Computed values

| crystal | space group | functional | mean atomic volume [Å3/atom] | expt. |
|---|---|---|---|---|
| tetragonal Mg4CdSSe4 | I-4m2 | r²SCAN | 26.0 | - |
| tetragonal AlCuAu2 | P4/mmm | r²SCAN | 15.2 | - |
| cubic Sc4Ni3Mg | Im-3m | HSE | 17.1 | - |
| monoclinic Rh2IrTe3S6 | C2/m | r²SCAN | 21.3 | - |
| tetragonal MgSiSb2 | I-42d | GGA-PBEsol | 30.0 | - |
| WPd3 | I4/mmm | rev-vdW-DF2 | 14.9 | - |
| orthorhombic GaAs | Cmc2_1 | GFN1-xTB (tight binding) | 24.1 | GaAs (F-43m): volume = 22.59 Å³/atom (diffraction) |
| Hf4C3N | P4/mmm | MS0 | 12.1 | - |